We ran PET-OMAD-S (machine-learned potential) on Ga7As6Sb (space group R3m) and found that its volume is 23.5 Å3/atom.
We ran GGA-PBEsol on Sn2Ge3Si3 (space group Cm) (+2.4% uniaxial strain along [100]) and found that its cell parameter a is 27.48 angstrom, its lattice parameter b is 4.082 angstrom, its unit-cell edge length c is 7.086 angstrom, its theoretical density is 4.532 g/cm^3, its mean nearest-neighbour (NN) spacing is 2.455 angstrom and its minimum first-shell coordination distance d_min of Sn is 2.549 angstrom.
We ran GGA-PBEsol on LaYAl2O6 (space group R32) (remark: doubtful: it includes the strain energy of another functional's geometry) and found that its enthalpy of formation is -3.48 eV per atom.
We ran GGA-PBEsol on ThCr2Si2-type LaCo2P2 and found that its theoretical density is 6.841 g/cm^3, its mean nearest-neighbour (NN) spacing is 2.377 angstrom, its cell parameter a is 3.731 angstrom, its unit-cell edge length c is 11.12 angstrom and its average P-site bond length (4 nearest neighbors) is 2.197 angstrom. Experimentally, it has a = 3.815, c = 11.04 Å.
We ran GGA-PBEsol on germanium monosulfide (space group R3m) and found that its arithmetic mean of the Voigt and Reuss shear moduli is 39.26 GPa, its modulus of elasticity (Hill average) is 94.64 GPa, its second-order elastic constant C11 is 129.3 GPa, its second-order elastic constant C12 is 28.46 GPa and its second-order elastic constant C13 is 33.44 GPa.
When CuCrTiS4 (space group Imma) (-0.5% (100) biaxial strain) is calculated with MACE-MPA-0 (machine-learned potential), the strain energy is 0.457 meV/atom and the mean in-plane stress σ∥ (positive = tensile) is -0.826 GPa.
We ran PET-MAD-S 1.6 (machine-learned potential) on silicon disulfide (space group P63/mmc) (remark: doubtful: it includes the strain energy of another functional's geometry) and found that its energy relative to the I-42d phase is 615.9 meV/atom.
When zinc silicon nitride (space group R3m) (-3% (10-10) biaxial strain) is calculated with GGA-PBEsol, the strain energy is 23.11 meV/atom and the mean in-plane stress σ∥ (positive = tensile) is -11.70 GPa.
We ran r²SCAN on Cd3SnTe4 (space group Imma) and found that its D(E) averaged from about 0.4 eV below to about 0.4 eV above EF is 0.187 states/eV per atom.
When Ge4SnSiN8 (space group R3m) (-1% biaxial strain in the (0001) plane) is calculated with PET-OMat-S+D3(BJ) (machine-learned potential), the volume is 10.1 Å3/atom.
We ran SevenNet-0 (machine-learned potential) on Mo4AlCP2 (space group P-3m1) (remark: without LO-TO splitting) and found that its highest phonon wavenumber at q = 0 (without LO–TO splitting) is 586 1/cm.
When Zn2SeTe (space group R3m) is calculated with WC, the hole conductivity effective mass (directional harmonic mean) is 0.186 m0, the arithmetic mean of the Voigt and Reuss shear moduli is 22.80 GPa, the modulus of elasticity (Hill average) is 60.39 GPa, the second-order elastic constant C11 is 91.68 GPa and the second-order elastic constant C12 is 41.21 GPa.
When zinc-blende ZnSe (space group F-43m) (+2.4% biaxial strain in the (001) plane) is calculated with PBEsol0, the calculated Eg^dir is 2.487 eV. Experiment gives unstrained ZnSe (cubic, F-43m) a band gap of 2.67 eV (300 K).
When 10H-ZnS (space group P63mc) (-1% uniaxial strain along [11-20]) is calculated with r²SCAN, the cell parameter a is 3.810 angstrom, the unit-cell edge length c is 31.16 angstrom, the theoretical density is 4.157 g/cm^3, the mean nearest-neighbour (NN) spacing is 2.327 angstrom, the minimum first-shell coordination distance d_min of S is 2.326 angstrom and the longest S bond length in the first coordination shell is 2.337 angstrom. In the lab, unstrained ZnS (phase not stated) shows a density of 4.088 g/cm³ (single crystal, 300 K). In the lab, unstrained ZnS (wurtzite 10H, P63mc) shows a = 3.824, c = 31.2 Å.
We ran rigid-ion Morse (force field) on rutile tin dioxide (+1.5% axial strain in the [001] direction) and found that its frequency of the lowest Γ-point optical mode (negative values denote imaginary frequencies) is 171.1 1/cm.
We ran GGA-PBE on Mg2STe (space group R-3m) and found that its calculated band gap is 0.34 eV.
We ran GW (G₀W₀@PBE) on zirconium germanate (space group P-4m2) and found that its calculated Eg^dir is 2.316 eV.
When Cr2AgTe4 (space group Fd-3m) (-1% (001) biaxial strain) is calculated with GGA-PBEsol, the volume is 25.4 Å3/atom. When unstrained Cr2AgTe4 (Fd-3m) is measured, the volume is 26.25 Å³/atom (diffraction).
We ran DFT-LDA on NaLiV2O4 (space group P-3m1) (on the lattice of NaLiNb2O4) and found that its calculated Eg^dir is 0.938 eV.
We ran r²SCAN on Ti3AlN4 (space group P3m1) and found that its calculated band gap is 0.00 eV.
We ran GGA-PBE on HfVN2 (space group P-6m2) and found that its D(E) averaged from about 0.4 eV below to about 0.4 eV above EF is 0.492 states/eV per atom.
When MgSn3Zn2O6 (space group P3m1) is calculated with HSE06@PBE, the calculated band gap is 2.02 eV.
When Pb2SSe (space group P4/mmm) (+3% [001] uniaxial strain, lateral dimensions fixed) is calculated with GGA-PBEsol (remark: doubtful: the gap is so narrow that the bands may be crossed or inverted), the calculated Eg^dir is 0.137 eV. Experiment gives unstrained PbS0.5Se0.5 (alloy, Fm-3m) a band gap of 0.33 eV (300 K).
When CaF2-type cobalt disilicide is calculated with GGA-PBE (remark: without LO-TO splitting), the highest phonon wavenumber at q = 0 (without LO–TO splitting) is 330 1/cm.